Simulation summary

## orthorhombic YTaN2O(100) surface [#62], 5.7 Å film
HSE results
calculated bandgap: 3.18 eV
observed: bulk YTaN2O (alloy, Pnma): band gap 2.1 eV (diffuse reflectance)